Within DFT (PBEsol), orthorhombic Hf$_2$Zr$_2$CN$_3$ (space group Imm2) is found to have a density of electronic states g(E) within roughly 0.2 eV on either side of the Fermi level of 0.267 states/eV per atom.

hexagonal molybdenum monocarbide (space group P6$_3$/mmc) was studied in LAK, where its density of electronic states g(E) within roughly 0.2 eV on either side of the Fermi level equals 0.354 states/eV per atom and its Fermi velocity averaged over the Fermi surface equals 3.891 10⁵ m/s.

Within DFT-LDA, tetragonal Ti$_2$Ag (space group I4/mmm) (under uniaxial strain of -1.5% in the [110] direction) is found to have a density of electronic states g(E) within roughly 0.2 eV on either side of the Fermi level of 0.776 states/eV per atom, a Fermi velocity averaged over the Fermi surface of 3.197 10⁵ m/s, an E(ε) − E(0) of 0.890 meV per atom and an axial stress under uniaxial loading (tensile positive) of -0.937 GPa.

cubic AlPt$_3$ (space group Pm$\bar{3}$m) was studied in DFT-LDA, where its density of electronic states g(E) within roughly 0.2 eV on either side of the Fermi level equals 0.637 states/eV per atom and its Fermi velocity averaged over the Fermi surface equals 3.947 10⁵ m/s.

Within PBE+D3(BJ), AuSbO2 (space group R-3m) (at 10 GPa) (remark: doubtful) is found to have a density of electronic states g(E) within roughly 0.2 eV on either side of the Fermi level of 0.068 states/eV per atom.

Within DFT (PBEsol), PtPb4 (space group P4/nbm) (at 3 GPa) (remark: doubtful: the k-mesh, or the interpolation on it, may be too coarse) is found to have a density of electronic states g(E) within roughly 0.2 eV on either side of the Fermi level of 0.479 states/eV per atom.

Within DFT (PBEsol), CdZnO2 (space group R-3m) (remark: doubtful) is found to have a density of electronic states g(E) within roughly 0.2 eV on either side of the Fermi level of 0.021 states/eV per atom.

tetragonal zinc oxide (space group P4$_2$/mmc) was studied in r2SCAN meta-GGA (remark: doubtful), where its density of electronic states g(E) within roughly 0.2 eV on either side of the Fermi level equals 0.018 states/eV per atom.

orthorhombic CoMn (space group Pmmn) was studied in r2SCAN meta-GGA, where its density of electronic states g(E) within roughly 0.2 eV on either side of the Fermi level equals 1.453 states/eV per atom.

Within DFT (PBEsol), hexagonal Zr$_2$TaNbN$_4$ (space group P$\bar{6}$m2) is found to have a density of electronic states g(E) within roughly 0.2 eV on either side of the Fermi level of 0.369 states/eV per atom, a shear modulus (VRH average) of 172.7 GPa, a modulus of elasticity (Hill average) of 435.8 GPa, an elastic tensor component C$_{11}$ of 555.1 GPa, an elastic tensor component C$_{12}$ of 190.2 GPa and an elastic tensor component C$_{13}$ of 162.6 GPa.

Within DFT (PBE), Mn3IrN (space group Pm-3m) (+1% biaxial strain in the (001) plane, other dimensions held) (remark: doubtful) is found to have a density of electronic states g(E) within roughly 0.2 eV on either side of the Fermi level of 1.362 states/eV per atom, an E(ε) − E(0) of 5.734 meV per atom and an average in-plane stress (tensile positive) of 7.271 GPa.

Within r2SCAN meta-GGA, MnP-type nickel monosilicide (+1% biaxial strain parallel to (001)) is found to have a density of electronic states g(E) within roughly 0.2 eV on either side of the Fermi level of 0.236 states/eV per atom, an E(ε) − E(0) of 2.556 meV per atom and an average in-plane stress (tensile positive) of 3.295 GPa.

Within PBE+D4, orthorhombic NaCuGaS$_3$ (space group Imm2) is found to have a density of electronic states g(E) within roughly 0.2 eV on either side of the Fermi level of 0.390 states/eV per atom.

Within DFT (PBE), PdF2 (space group P42/mnm) (on the lattice of NiF2) is found to have a density of electronic states g(E) within roughly 0.2 eV on either side of the Fermi level of 0.669 states/eV per atom.

orthorhombic GeSi$_2$C$_2$Sn (space group Imm2) (ε$_{biax}$ = +1.5% in the (010) plane, all other strains zero) was studied in PBE+SOC, where its density of electronic states g(E) within roughly 0.2 eV on either side of the Fermi level equals 0.273 states/eV per atom.

Within WC, orthorhombic Ru$_2$Nb$_3$C$_2$N$_3$ (space group Amm2) is found to have a density of electronic states g(E) within roughly 0.2 eV on either side of the Fermi level of 0.431 states/eV per atom.

Within DFT-LDA, tetragonal Pt$_2$CuAl (space group P4/mmm) (+1% biaxial strain parallel to (100)) is found to have a density of electronic states g(E) within roughly 0.2 eV on either side of the Fermi level of 0.204 states/eV per atom and a Fermi velocity averaged over the Fermi surface of 5.723 10⁵ m/s.

CeZrNi4 (space group F-43m) (-3% biaxial strain in the (001) plane, other dimensions held) was studied in DFT (PBEsol), where its density of electronic states g(E) within roughly 0.2 eV on either side of the Fermi level equals 1.390 states/eV per atom and its average in-plane stress (tensile positive) equals -12.11 GPa.

tetragonal NbWAl$_6$ (space group P4/mmm) (P = 12 GPa) was studied in DFT (PBEsol), where its density of electronic states g(E) within roughly 0.2 eV on either side of the Fermi level equals 0.417 states/eV per atom.

hexagonal AuCuSn$_2$ (space group P$\bar{6}$m2) (under uniaxial strain of -3% in the [1$\bar{1}$00] direction) was studied in DFT (PBE), where its density of electronic states g(E) within roughly 0.2 eV on either side of the Fermi level equals 0.346 states/eV per atom.

Within RPBE+D3, hexagonal Li$_2$AuAgSn$_2$ (space group P$\bar{6}$m2) (+1% biaxial strain parallel to (0001)) is found to have a density of electronic states g(E) within roughly 0.2 eV on either side of the Fermi level of 0.290 states/eV per atom, an E(ε) − E(0) of 1.970 meV per atom and an average in-plane stress (tensile positive) of 1.446 GPa.

Within BLYP, Ru3Cu (space group P-6m2) is found to have a density of electronic states g(E) within roughly 0.2 eV on either side of the Fermi level of 0.733 states/eV per atom and a Fermi velocity averaged over the Fermi surface of 5.187 10⁵ m/s.

Within DFT (PBEsol), fcc rhodium is found to have a density of electronic states g(E) within roughly 0.2 eV on either side of the Fermi level of 1.392 states/eV per atom and a Fermi velocity averaged over the Fermi surface of 5.823 10⁵ m/s.

Within DFT (PBE), A15 Mo$_3$Pt is found to have a density of electronic states g(E) within roughly 0.2 eV on either side of the Fermi level of 0.948 states/eV per atom.

rhombohedral Pt$_4$Au$_3$ (space group R3m) (+3% [0001] uniaxial strain, lateral dimensions fixed) was studied in DFT-LDA, where its density of electronic states g(E) within roughly 0.2 eV on either side of the Fermi level equals 0.923 states/eV per atom and its axial stress under uniaxial loading (tensile positive) equals 8.462 GPa.

hexagonal iron selenide (space group P6$_3$/mmc) (+1.5% [1$\bar{1}$00] uniaxial strain, lateral dimensions fixed) was studied in DFT-LDA, where its density of electronic states g(E) within roughly 0.2 eV on either side of the Fermi level equals 1.108 states/eV per atom, its Fermi velocity averaged over the Fermi surface equals 2.617 10⁵ m/s, its spin polarization ratio near the Fermi energy equals -32.61 % and its largest local spin magnetic moment μ$_{spin}$ equals 1.646 μ_B.

Within DFT (PBEsol), L12 Ni3Fe (space group Pm-3m) (+2.4% biaxial strain in the (110) plane, other dimensions held) is found to have a density of electronic states g(E) within roughly 0.2 eV on either side of the Fermi level of 0.767 states/eV per atom, a spin polarization ratio near the Fermi energy of -60.26 %, a largest local spin magnetic moment μ$_{spin}$ of 2.888 μ_B, an E(ε) − E(0) of 18.48 meV per atom and an average in-plane stress (tensile positive) of 11.18 GPa. Measurements on unstrained Ni3Fe (Pm-3m) find an ordered moment of 2.75 μB (for Fe, neutron diffraction).

Within DFT (PBEsol), Fe2Co3Ni3 (space group P4mm) (-0.75% uniaxial strain along [110]) is found to have a density of electronic states g(E) within roughly 0.2 eV on either side of the Fermi level of 0.803 states/eV per atom, a spin polarization ratio near the Fermi energy of -55.60 %, a largest local spin magnetic moment μ$_{spin}$ of 2.662 μ_B, an E(ε) − E(0) of 0.640 meV per atom and an axial stress under uniaxial loading (tensile positive) of -2.172 GPa.

Within optB88-vdW, Ag2PdSn (space group F-43m) (on the lattice of Ag2NiSn) is found to have a density of electronic states g(E) within roughly 0.2 eV on either side of the Fermi level of 0.301 states/eV per atom and a Fermi velocity averaged over the Fermi surface of 10.97 10⁵ m/s.

TaSi (space group Fm-3m) was studied in DFT (PBEsol), where its density of electronic states g(E) within roughly 0.2 eV on either side of the Fermi level equals 0.578 states/eV per atom and its Fermi velocity averaged over the Fermi surface equals 6.554 10⁵ m/s.

Within DFT (PBEsol), bcc molybdenum is found to have a density of electronic states g(E) within roughly 0.2 eV on either side of the Fermi level of 0.618 states/eV per atom and a Fermi velocity averaged over the Fermi surface of 8.006 10⁵ m/s.

hexagonal Na$_6$CSe (space group P$\bar{6}$m2) was studied in DFT (PBE), where its density of electronic states g(E) within roughly 0.2 eV on either side of the Fermi level equals 0.215 states/eV per atom.